| compound | symmetry | case | measured | functional | result |
|---|---|---|---|---|---|
| eulytite (Bi4Si3O12) | - | - | optical gap = 4.35 eV (single crystal, transmission cut-off wavelength) | GW (G₀W₀@r²SCAN) | calculated largest energy gap near the Fermi level 5.736 eV; calculated E_gap (HOMO-LUMO) 5.736 eV |
| Sc2Ir5P2 | P4/mmm | Pt substituting for Ir (14-fold site), 1 in 20 | - | hybrid DFT (HSE06) | energy of substitution -0.74 eV |